HSE06 defect energies with mass action predicts that niobium-doped WSe2 with a dopant concentration of 10^19.83 cm⁻³, annealed at 425 °C after growth at 900 °C, an anion share of 0.3 and a hydrogen partial pressure of 10^−3.5 bar (remark: an upper limit) has a base-10 logarithm of the compensating charge per cubic centimeter of 12.

When Rh2Sm (Fd-3m) is measured, the saturation moment per atom is 0.11 μB (polycrystal, 2 K, vibrating sample magnetometry at 5 T). r²SCAN predicts that Rh2Sm (space group Fd-3m, No. 227) (remark: 4f moments left out) has a net spin moment of 0.0 μB per atom.

When MgCsCl3 (P63/mmc) is measured, the band gap is 8.5 eV. DD-r2SCANH with spin-orbit coupling predicts that cubic perovskite MgCsCl3 (space group Pm-3m, No. 221) has a computed VBM–CBM gap of 7.6 eV.

Experiment gives AlNaSi (P4/nmm) a volume of 21.03 Å³/atom (diffraction). r2SCAN+rVV10 gives AlNaSi (space group P4/nmm, No. 129) a cell volume per atom of 20 A^3/atom.